Computed values

Compound & Space group & System & measured & Functional & Remark & Mean atomic volume [Å3/atom] \\
\hline
niobium monoarsenide (NbAs) & I41md & - & volume 17.39 Å³/atom (diffraction) & LAK & - & 18.3 \\
rutile ZnF2 & P42/mnm & - & volume 11.56 Å³/atom (293 K, diffraction) & revPBE & - & 12.6 \\
Co7Cu & C2/m & - & - & PBEsol & - & 10.6 \\
iron thiochromite (FeCr2S4) & Fd-3m & at 5 GPa & FeCr2S4 (Fd-3m) at ambient pressure: volume 17.83 Å³/atom (diffraction) & PBE & - & 16.4 \\
B2NP & P3m1 & at 3 GPa & - & PBE+D3(BJ) & - & 9.3 \\
TiNbCo4 & F-43m & +3% biaxial strain in the (110) plane & - & PBEsol & - & 12.4 \\
Sn3Bi2 & Pn-3m & at 2 GPa & - & PET-MAD-S 1.6 (machine-learned potential) & - & 36.4 \\
Li2H & P-3m1 & - & - & r2SCAN & - & 11.5 \\
LaCeH6 & R-3m & -1.2% biaxial strain in the (11-20) plane & - & PBEsol & - & 9.8 \\
W3MoS7Se & P3m1 & +2% biaxial strain in the (0001) plane & - & PBE+D3(BJ) & - & 18.3 \\
MoRu2Ir2Al4 & P3m1 & - & - & r2SCAN & - & 16.8 \\
BaCuCoAs2 & I-4m2 & -2% biaxial strain in the (001) plane & - & MACE-MPA-0 (machine-learned potential) & - & 20.7 \\
NbWS4 & P-6m2 & +4.5% biaxial strain in the (0001) plane & - & r2SCAN+D3(BJ)-ATM & - & 20.4 \\
TaVO5 & P2/m & at 5 GPa & TaVO5 (Pnma) at ambient pressure: volume 16.19 Å³/atom (diffraction) & vdW-DF-cx & - & 11.9 \\
Mn5Pd5B2 & I-4 & - & - & PBE & - & 12.9 \\
HfTiOs2As2 & Amm2 & -0.5% biaxial strain in the (100) plane & - & LDA & - & 15.2 \\
aluminum orthoniobate (AlNbO4) & P-4m2 & - & - & PBEsol & - & 9.7 \\
VNb & P21/m & - & - & PBEsol & - & 15.3 \\
spinel CdIn2O4 & Fd-3m & - & volume 13.75 Å³/atom (diffraction) & RPBE & - & 14.8 \\
CuAlTe2 & R-3m & - & - & PBE & - & 22.7 \\
lutetium nickel borocarbide (LuNi2B2C) & I4/mmm & +3.6% biaxial strain in the (110) plane & - & optB88-vdW & - & 11.2 \\
InAl2As3 & I-4m2 & - & - & GFN1-xTB (tight binding) & doubtful: it relaxed to a cell whose proportions differ from the given one's by over 8% & 23.0 \\
Ga4NPAs2 & I-4 & - & - & MACE-MPA-0+D3(BJ) (machine-learned potential) & - & 18.7 \\
TaGe & F-43m & - & - & CHGNet 0.3.0 (machine-learned potential) & - & 26.0 \\